Simulation summary

Formula; Space group; expt.; Functional; Remark; Result
Hg3Al6S11; P1; -; r²SCAN; -; "ρ 4.00 g cm⁻³; energy relative to competing phases 38 meV/atom; cohesive energy (E_coh) 3.74 eV atom⁻¹"
BeB2; F-43m; -; diffusion Monte Carlo on cohesion (with LDA's fixed nodes, against r²SCAN); -; change in cohesive energy on going from DFT to diffusion QMC -0.31 eV atom⁻¹
NaMnCd3P3; R3m; -; r²SCAN+rVV10; -; atomic volume 21 A^3/atom
HgMnF6; R-3; -; r²SCAN+rVV10; -; bulk elastic modulus 41 GPa
Pd9Te8; Fm-3m; -; GGA-PBE; -; magnetic moment per atom 0.0 Bohr magnetons per atom
Ca2EuPt3P3; P-62m; -; r²SCAN+rVV10; -; atomic volume 20 A^3/atom
Mn2FeO6; P1; -; r²SCAN+U; -; formation energy per atom -1.6 eV atom⁻¹
Tl2O; R-3m; density = 10.36 g/cm³ (rhombohedral), cohesive energy = 2.69 eV per atom (heats of formation); r²SCAN; -; "ρ 9.88 g cm⁻³; energy relative to competing phases -94 meV/atom; cohesive energy (E_coh) 2.99 eV atom⁻¹"
TlBa2UO6; Fm-3m; -; r²SCAN+U; -; "ρ 8.15 g cm⁻³; energy relative to competing phases 49 meV/atom"
Ag4SiO4; P42/n; -; r²SCAN; -; magnetic moment per atom 0.0 Bohr magnetons per atom
FeCl3; C2/m; FeCl3 (R-3): volume = 23.04 Å³/atom (diffraction); r²SCAN+rVV10; -; atomic volume 23 A^3/atom
Sr2MgO2Cl2; I4/mmm; -; HSE06; -; atomic volume 18 A^3/atom
AuAlO3; C2/m; -; r²SCAN+rVV10; -; formation energy per atom -1.6 eV atom⁻¹
AuInP2; C2221; -; r²SCAN+rVV10; -; "modulus of elasticity in shear 17 GPa; Young's modulus of elasticity 47 GPa"
LiMn2N2; I4/mmm; -; r²SCAN; -; "ρ 4.59 g cm⁻³; energy relative to competing phases 34 meV/atom; cohesive energy (E_coh) 4.10 eV atom⁻¹; total DOS at the Fermi energy 0.22 per eV per atom"
Ca3AsN; Pm-3m; -; GGA-PBE; -; magnetic moment per atom 0.0 Bohr magnetons per atom
K2AgBi; I4/mmm; -; GGA-PBE; -; formation energy per atom -0.2 eV atom⁻¹
O; I4/mmm; -; r²SCAN+D4; -; formation energy per atom -0.1 eV atom⁻¹
Ag3Au5Se2S2; P2/m; -; r²SCAN+rVV10; -; "ρ 9.48 g cm⁻³; cohesive energy (E_coh) 3.42 eV atom⁻¹"
LuHfNS2; P21/c; -; HSE06; -; magnetic moment per atom 0.0 Bohr magnetons per atom
LiFeF4; Immm; -; r²SCAN+U; -; "ρ 3.02 g cm⁻³; energy relative to competing phases 71 meV/atom"
CuPd2Br2Cl4; P-1; -; r²SCAN+rVV10; -; atomic volume 24 A^3/atom
GdNbC2; P63/mmc; -; r²SCAN; -; "largest atomic magnetic moment 7.03 μ_B; magnetisation μ0M 1.50 T; Fermi-level spin polarization magnitude 0.0 %; energy gain of the FM state over the most stable alternative spin configuration 18.5 meV per magnetic atom"
YCuS2; Pnma; -; HSE06; -; calculated smallest direct band-gap energy Eg,dir 2.75 eV
MgF2; P42/mmc; -; GGA-PBE; -; magnetic moment per atom 0.0 Bohr magnetons per atom
SrCeF6; Amm2; -; r²SCAN+rVV10; -; "ρ 5.24 g cm⁻³; energy relative to competing phases 39 meV/atom; cohesive energy (E_coh) 5.55 eV atom⁻¹"
Ta2SiTe4; P21/c; -; r²SCAN; -; formation energy per atom -0.4 eV atom⁻¹
CoAsO4; P21/c; -; GGA-PBE; -; "ρ 5.88 g cm⁻³; energy relative to competing phases 5 meV/atom; cohesive energy (E_coh) 4.46 eV atom⁻¹"
TaNi2Zn; Fm-3m; -; r²SCAN; -; "ρ 11.77 g cm⁻³; energy relative to competing phases 23 meV/atom; cohesive energy (E_coh) 4.94 eV atom⁻¹; total DOS at the Fermi energy 0.81 per eV per atom"
Pd2ZrS4; I41/a; -; r²SCAN; -; bulk elastic modulus 118 GPa
CaCoC2H; Amm2; -; r²SCAN; -; formation energy per atom -0.2 eV atom⁻¹
SrEuSiO4; P-3m1; -; r²SCAN+rVV10; the magnetic order is undecided; "largest atomic magnetic moment 6.62 μ_B; magnetisation μ0M 0.80 T; energy gain of the FM state over the most stable alternative spin configuration 0.0 meV per magnetic atom"